With DFT-LDA, we obtain for ordered ZnS0.5Se0.5 (P3m1) an atomic volume of 20.1 A^3/atom.

With DFT (r2SCAN), we obtain for D023 ZrAl3 (I4/mmm) (at 8 GPa) an atomic volume of 16.1 A^3/atom. In experiments on ZrAl3 (I4/mmm) at ambient pressure, the volume is 17.34 Å³/atom (diffraction).

With DFT (PBEsol), we obtain for Hf2VN3 (P2/m) an atomic volume of 10.6 A^3/atom.

Calculations on pyrochlore Y2Mn2O7 with SevenNet-0 (machine-learned potential) yield an atomic volume of 11.5 A^3/atom. In the lab, Y2Mn2O7 (Fd-3m) shows a volume of 11.06 Å³/atom (298 K, diffraction).

With DFT (r2SCAN), we obtain for RhIrO4 (Cmmm) (P = 16 GPa) an atomic volume of 10.0 A^3/atom.

With SevenNet-0 (machine-learned potential), we obtain for TaSi3C4 (P3m1) an atomic volume of 11.3 A^3/atom.

Calculations on TiPtSiGe (Pmc21) (under biaxial strain of +3% in the (001) plane) with DFT (PBEsol) (remark: doubtful: it relaxed to a cell whose proportions differ from the given one's by over 8%) yield an atomic volume of 15.9 A^3/atom.

With GFN1-xTB (tight binding), we obtain for Ga5AlP3As3 (Pmm2) an atomic volume of 22.9 A^3/atom.

With LAK, we obtain for HfTiN2 (P4/mmm) (+3% biaxial strain in the (001) plane) an atomic volume of 11.4 A^3/atom.

With PET-OMAD-S (machine-learned potential), we obtain for diphosphorus pentaselenide (Fdd2) an atomic volume of 28.0 A^3/atom. Experiment gives P2Se5 (P21/c) a volume of 26.97 Å³/atom (295 K, diffraction).

Calculations on TiNi2AuZn2 (P4mm) (-0.8% biaxial strain in the (100) plane) with DFT (PBE) yield an atomic volume of 13.8 A^3/atom.

With PET-OMat-S (machine-learned potential), we obtain for Nb3P (I-42m) (P = 10 GPa) an atomic volume of 15.9 A^3/atom.